Simulation summary

compound; space group; case; functional; remark; result; lab value
tetragonal CaHfIr; No. 129; -; PET-OMat-S (machine-learned potential); without LO-TO splitting; maximum zone-center phonon frequency (no LO-TO splitting) 180 1/cm; -
tetragonal BaPdSiGe2; No. 107; ε_biax = +3% in the (100) plane; DFT-r2SCAN; -; "length of lattice vector c 10.51 angstrom; mass per unit volume 6.376 g/cm^3; average distance from each atom to its closest neighbor 2.733 angstrom; shortest Ge–neighbor distance in the first coordination shell 2.532 angstrom; longest Ge–X distance (X = first-shell neighbor) 2.740 angstrom; (100) out-of-plane strain -2.869 %"; -
tetragonal SrYAg2; No. 123; -; DFT-PBEsol; doubtful: the average over energy may be far from the value at the Fermi level itself, and can even change the other way; density of states within about 0.2 eV of the Fermi energy 0.788 states/eV per atom; -
tetragonal Au3InSb2; No. 139; +5.4% shear, axes [100] and [001]; DFT-PBEsol; -; calculated bandgap energy 0.00 eV; -
monoclinic MnNiP4; No. 10; -; DFT-r2SCAN; without LO-TO splitting; maximum zone-center phonon frequency (no LO-TO splitting) 487 1/cm; -
CdP2; Pna21; -2.4% biaxial strain in the (001) plane; DFT-HSE06; -; wavenumber of the lowest-lying optical phonon at the Brillouin zone centre (negative if imaginary) 59.42 1/cm; -
theta-Al2O3; -; +1.6% [100] uniaxial strain; DFT-PBEsol; -; "ΔE vs. the undeformed cell 1.305 meV per atom; tension-positive uniaxial stress 3.024 GPa"; -
trigonal Sc2MnCo2Sn; No. 164; -; DFT (LDA); -; magnetic moment per atom 0.57 μB/atom; -
In3GaP3As; Pm; -0.75% biaxial strain in the (001) plane; DFT-HSE06; -; "length of lattice vector a 5.801 angstrom; unit-cell parameter b 4.092 angstrom; length of lattice vector c 8.317 angstrom; mass per unit volume 4.896 g/cm^3; average distance from each atom to its closest neighbor 2.470 angstrom; shortest In–neighbor distance in the first coordination shell 2.532 angstrom"; -
monoclinic Ca2N2H; No. 15; -; DFT-HSE06; -; density of states within about 0.4 eV of the Fermi energy 0.176 states/eV per atom; -
orthorhombic WZnAl2; No. 69; -; vdW-DF3-opt2; -; density of states within about 0.4 eV of the Fermi energy 0.106 states/eV per atom; -
rhombohedral LaTlSe2; No. 166; keeping the SmTlSe2 lattice; DFT-PBEsol; without LO-TO splitting; maximum zone-center phonon frequency (no LO-TO splitting) 165 1/cm; -
CdI2-type TiTe2; -; -; r²SCAN+D3(BJ)-ATM; -; volume per atom 27.2 Å^3/atom; volume 26.76 Å³/atom (diffraction)
HfNb2O4; I41/amd; -; DFT-PBEsol; -; heat of formation -2.32 eV/atom; -
cubic W6MoSn; No. 200; -; DFT-r2SCAN; -; heat of formation 0.30 eV/atom; -
monoclinic Na2Li4AcScP4; No. 12; -; DFT-PBEsol; -; bulk modulus B 49 GPa; -
Sc2AgGa3; Pmm2; at 4 GPa; BLYP; -; volume per atom 18.4 Å^3/atom; -
tetragonal Pt2NiRu5; No. 139; keeping the Co2NiRu5 lattice; DFT-r2SCAN; without LO-TO splitting; maximum zone-center phonon frequency (no LO-TO splitting) 278 1/cm; -
rhombohedral HgInPSe; No. 160; -; DFT-r2SCAN; -; heat of formation -0.33 eV/atom; -
NaSr2LaSe4; P2/m; on the lattice of NaSr2LaS4; MS0; -; calculated bandgap energy 1.81 eV; -
Ga5Al3Sb4As4; Amm2; +3% uniaxial strain along [100]; mBEEF; -; calculated smallest direct gap 0.477 eV; -
monoclinic ordered MgSi0.5Ge0.5O3; No. 12; -; DFT-r2SCAN; -; static k value 16.6; -
tetragonal CsCuGe2; No. 131; -; DFT-PBEsol; doubtful: it relaxed to a cell whose proportions differ from the given one's by over 8%; calculated smallest direct gap 0.429 eV; -
calcite (CaCO3); -; -; MN12-SX; -; calculated smallest direct gap 7.411 eV; -
orthorhombic ordered Cs0.6Li0.4I; No. 44; -; DFT-r2SCAN; -; heat of formation -1.75 eV/atom; -
tetragonal MgGa2GeN4; No. 82; -; PET-MAD-S 1.6 (machine-learned potential); -; "stiffness matrix element C44 149.0 GPa; ν_VRH 0.251; aggregate compressional wave velocity VP 7.732 km s⁻¹; vt (polycrystal) 4.461 km s⁻¹; θD from elastic constants 652.8 K"; -
tetragonal NdTaSbO; No. 129; -; PBEsol+U; -; magnetic moment per atom 0.74 μB/atom; -
rhombohedral Y3MoO6; No. 148; -; DFT-HSE06; doubtful; harmonic mean of the directional hole effective masses 4.335 m0; -
hexagonal TaNiCo; No. 194; -; DFT-r2SCAN; -; "density of states within about 0.2 eV of the Fermi energy 0.724 states/eV per atom; G_VRH 56.71 GPa; aggregate Young's modulus Y (VRH) 157.9 GPa; stiffness matrix element C11 348.8 GPa; stiffness matrix element C12 250.6 GPa; stiffness matrix element C13 139.8 GPa"; -
monoclinic ordered Cs2Si0.5Ge0.5S3; No. 8; -; optB88-vdW; -; energy of mixing ΔE_mix (reference states: Cs2SiS3 and Cs2GeS3, both in space group C2/m) 0.788 meV per atom; -
Ti2Ru2C3; C2/m; -; optB86b-vdW; -; density of states within about 0.2 eV of the Fermi energy 0.633 states/eV per atom; -
monoclinic MgCd2PClI2; No. 6; -; EV93; -; electron band mass 0.30 m0; -